First-principles data

DFT-HSE06 gives Cs2 O5 Sb2 (P4/nmm) a theoretical E_gap of 3.5 eV.

GW (G₀W₀@r²SCAN) gives Al1 In3 N4 (Pmn21) (start: r²SCAN) a theoretical E_gap of 1.8 eV.

DFT-r2SCAN predicts that O11 P1 U2 V1 (I-4m2) has a theoretical E_gap of 2.2 eV.

DFT-HSE06 predicts that K1 Li1 O5 Si2 (P21) has a theoretical E_gap of 6.6 eV.

DFT-HSE06 predicts that Ca2 I6 In1 Rb1 (P21/m) has a theoretical E_gap of 4.1 eV.

DFT-HSE06 predicts that F6 Mg1 Si1 (P312) has a theoretical E_gap of 10.2 eV.

DFT-HSE06 gives Br6 Os1 S2 (C2/c) a theoretical E_gap of 2.2 eV.

an optimally tuned hybrid with spin-orbit coupling predicts that orthorhombic BaF2 (Pnma) has a theoretical E_gap of 11.7 eV. In the lab, BaF2 (Fm-3m) shows a band gap of 10.59 eV.

DFT-HSE06 predicts that HfZr2Se4S2 (P-3m1) has a theoretical E_gap of 1.1 eV.

DFT-HSE06 predicts that Au4 Hg2 S3 (Ibam) has a theoretical E_gap of 1.0 eV.

DFT-HSE06 gives CuInSnS4 thiospinel (Imma) a theoretical E_gap of 1.3 eV. Experiment gives CuInSnS4 (alloy, Fd-3m) a band gap of 1.58 eV (80 K, photoluminescence).

DFT-HSE06 gives Au1 Cl4 Rb1 (I4/mcm) a theoretical E_gap of 2.9 eV. As measured, Au1 Cl4 Rb1 (layered ABX4 type, monoclinic, C2/c) has an optical gap of 2.37 eV (powder absorption spectroscopy).

DFT-r2SCAN gives Ba1 Na1 P1 (P-62m) a theoretical E_gap of 1.2 eV.

HSEsol predicts that Bi2 K1 Li1 Mg2 (P4/nmm) has a theoretical E_gap of 1.2 eV.

DFT-PBE predicts that Ba3SiO4I2 (C2/c) has a theoretical E_gap of 4.1 eV.

DD-RSH-CAM with spin-orbit coupling predicts that Ag2 Hg1 I4 (I-4) has a theoretical E_gap of 2.7 eV. In experiments on Ag2 Hg1 I4 (I-4), the band gap is 2.45 eV (nanostructure, diffuse reflectance).

GW (G₀W₀@r²SCAN) gives Au1 Se4 Ta1 Tl2 (C2) (start: r²SCAN) a theoretical E_gap of 1.9 eV.

DFT-HSE06 gives Ga1 Li1 O4 Tl4 (I-4) a theoretical E_gap of 2.2 eV.

r²SCAN+rVV10 predicts that Lu2MnSe4 (Fd-3m) has a theoretical E_gap of 1.6 eV.

DFT-HSE06 predicts that Cl2 Na1 Tl1 (Fd-3m) has a theoretical E_gap of 3.8 eV.

DFT-r2SCAN predicts that Sc1 Se1 (P63/mmc) has a theoretical E_gap of 0.0 eV.

DFT-r2SCAN gives Au2 Ca2 In1 (P4/mbm) a theoretical E_gap of 0.0 eV.

DFT-HSE06 gives Cu3 Na1 S4 Zr1 (P-43m) a theoretical E_gap of 2.9 eV.

DD-r²SCANH with spin-orbit coupling gives In2 O6 Te1 (P321) a theoretical E_gap of 4.3 eV.